First-principles data

TiSOCl6 in P-1 by r2SCAN+D3(BJ) => lattice constant a 6.151 Å, lattice constant b 7.636 Å, lattice constant c 10.72 Å, density 2.341 g/cm³, mean distance to the nearest neighbour 2.035 Å, shortest distance from S to its first shell of neighbours 1.459 Å [observed: a = 6.179, b = 7.675, c = 10.714 Å (140 K, X-ray diffraction, on the paper's own axes)]
indium trifluoride in R-3c by GGA-PBEsol (remark: doubtful) => lattice constant a 5.345 Å, lattice constant c 14.56 Å [observed: a = 5.419, c = 14.43 Å (VF3 type)]
Ba2IrCuAl4 in Amm2, +2.4% biaxial strain in the (100) plane by r²SCAN => lattice constant a 7.198 Å, lattice constant b 4.336 Å, lattice constant c 12.64 Å, density 5.372 g/cm³, mean distance to the nearest neighbour 2.711 Å, shortest distance from Ir to its first shell of neighbours 2.524 Å
YSc2InN in P4/mmm by r²SCAN => lattice constant a 4.511 Å, lattice constant c 4.748 Å, density 5.286 g/cm³, mean distance to the nearest neighbour 2.466 Å, shortest distance from In to its first shell of neighbours 3.190 Å, longest distance from In to its first shell of neighbours 3.275 Å
HfTiAu2 in C2/m by r²SCAN => lattice constant a 9.366 Å, lattice constant b 6.261 Å, lattice constant c 6.795 Å, density 14.20 g/cm³, mean distance to the nearest neighbour 2.848 Å, β of the conventional cell 133.3 °
Y4Al5Zn in Amm2 by r²SCAN => lattice constant a 4.473 Å, lattice constant b 3.672 Å, lattice constant c 27.17 Å, density 4.137 g/cm³, mean distance to the nearest neighbour 2.800 Å, shortest distance from Al to its first shell of neighbours 2.536 Å
sulfurous oxychloride in P2_1/c by HSE06+D3 => lattice constant a 9.087 Å, lattice constant b 5.944 Å, lattice constant c 7.863 Å, density 1.888 g/cm³, mean distance to the nearest neighbour 1.744 Å, β of the conventional cell 99.74 °
KBe2BO3F2 in R32 by GGA-PBEsol => lattice constant a 4.432 Å, lattice constant c 18.80 Å, density 2.397 g/cm³, mean distance to the nearest neighbour 1.598 Å [observed: a = 4.427, c = 18.744 Å, density = 2.4 g/cm³ (single crystal)]
Zr2CoNi in Amm2, -1% uniaxial deformation along [001] by r²SCAN => lattice constant a 4.065 Å, lattice constant b 3.254 Å, lattice constant c 9.814 Å, density 7.676 g/cm³, mean distance to the nearest neighbour 2.642 Å, shortest distance from Zr to its first shell of neighbours 2.653 Å
Zr4Pd4In2BiSb in I-4, +1% (001) biaxial strain by HSE => lattice constant a 6.423 Å, lattice constant c 12.66 Å, density 8.592 g/cm³, mean distance to the nearest neighbour 2.743 Å, shortest distance from Bi to its first shell of neighbours 2.788 Å, longest distance from Bi to its first shell of neighbours 2.788 Å
SnGe3C in Imm2 by r²SCAN => lattice constant a 3.245 Å, lattice constant b 21.92 Å, lattice constant c 5.262 Å, density 6.186 g/cm³, mean distance to the nearest neighbour 2.272 Å
C14H18Au2Cl4N2 in C2/m, -0.75% (001) biaxial strain by HSE06+D3 => lattice constant a 17.49 Å, lattice constant b 6.748 Å, lattice constant c 8.176 Å, density 2.749 g/cm³, mean distance to the nearest neighbour 1.300 Å, shortest distance from Cl to its first shell of neighbours 2.282 Å [observed: C14H18Au2Cl4N2 (C2/m): a = 17.773, b = 6.84, c = 8.373 Å (single crystal, 298 K, single-crystal X-ray diffraction, on the paper's own axes)]